Calculated properties

Formula, Space group, Case, experiment, Functional, Mean atomic volume [Å3/atom]
SnGeSeTe, "R3m, No. 160", -, -, PET-OMat-S (machine-learned potential), 29
Na2Ag3F4Br, Cm, -, -, DFT (PBEsol), 16
HgCdSb4S8, "C2/m, No. 12", -, -, r2SCAN+D3(BJ), 25
h-BN, -, +1.5% uniaxial strain along [1-100], unstrained BN (P63/mmc): volume 9.04 Å³/atom (diffraction), GFN1-xTB (tight binding), 9
NbLi3O4, "C2/m, No. 12", -, "volume 9.48 Å³/atom (300 K, diffraction)", HSE06 hybrid DFT, 9
NaBr, "P42/mnm, No. 136", -, "NaBr (Fm-3m): volume 26.65 Å³/atom (305 K, diffraction)", DFT (PBEsol), 36
AgZr2Mg2, "I4/mmm, No. 139", -, -, HSE06 hybrid DFT, 21
In3GaSbAs3, Amm2, -, -, r2SCAN meta-GGA, 29